compound & symmetry & system & observed & functional & result \\
\hline
Ta$_2$BaSe$_4$ & Pbcm & carriers: electrons & - & HSE06 with spin-orbit coupling where it matters, at 300 K & m*$_{DOS}$,e (HSE06) 2.36 m_e \\
LiZn2InTe4 & Pmn21 & - & - & DFT-HSE06 & heat of formation -0.69 eV/atom \\
B1 YN & - & - & formation enthalpy = -71.5 kcal/mol, or -1.55 eV/atom (fcc, 298 K) & DFT-r2SCAN & heat of formation -1.96 eV/atom \\
Mg4Sc3Sb2N9 & C2/m & - & - & r2SCAN+rVV10 & K$_0$ 185 GPa \\
AgBa$_2$Li$_2$AsTe$_2$ (0001) & P6$_3$/mmc & - & - & r2SCAN+rVV10 & ionization potential 3.80 eV \\
RuTh$_6$Sb$_2$ & P-62m & - & - & DFT-r2SCAN & K$_0$ 81 GPa \\
MnB (111) & Cmcm & - & - & RPBE & O adsorption energy (RPBE) -0.60 eV \\
LaRbSiO$_4$ & Pnma & - & - & DFT-r2SCAN & calculated E$_g$ 4.99 eV \\
Pd$_7$AgS$_8$ (11-2) & P2/m & slab: large & - & DFT-r2SCAN & r2SCAN-calculated hydrogen adsorption energy ΔE_H -0.30 eV; r2SCAN-calculated sulfur adsorption energy ΔE_S -0.42 eV; r2SCAN-calculated ΔΔE_ads(H − S) 0.12 eV \\
CaNa$_2$SiO$_4$ & P2$_1$3 & - & volume = 13.08 Å³/atom (diffraction) & DFT-r2SCAN & cell volume per atom 12.8 Å³ per atom \\
Zn$_2$NH$_2$F$_3$ & P2$_1$/m & - & - & DFT-r2SCAN & K$_0$ 56 GPa \\
BaB3 & P4/mmm & no spin & - & r2SCAN+rVV10 & calculated E$_g$ 0.00 eV \\
GaSnTaO6 & P42nm & - & - & DFT-HSE06 & calculated smallest valence-to-conduction band separation at the same k-point 3.95 eV; density ρ 7.66 g cm⁻³; decomposition energy (negative if stable) 36 meV atom⁻¹ \\
InLa$_3$O$_6$ & Cmc2$_1$ & - & - & DFT-r2SCAN & heat of formation -3.21 eV/atom \\
Al$_2$CoMn & I4/mmm & - & - & DFT-r2SCAN & density ρ 5.56 g cm⁻³; decomposition energy (negative if stable) 80 meV atom⁻¹; cohesion energy 4.14 eV/atom; electronic density of states at the Fermi level N(E$_F$) 0.40 per eV per atom \\
Al$_2$Bi$_2$Sr$_3$O$_3$ & P6$_3$ & - & - & r2SCANh & calculated smallest valence-to-conduction band separation at the same k-point 2.01 eV; calculated band gap with SOC 1.54 eV; density ρ 5.20 g cm⁻³; decomposition energy (negative if stable) 71 meV atom⁻¹ \\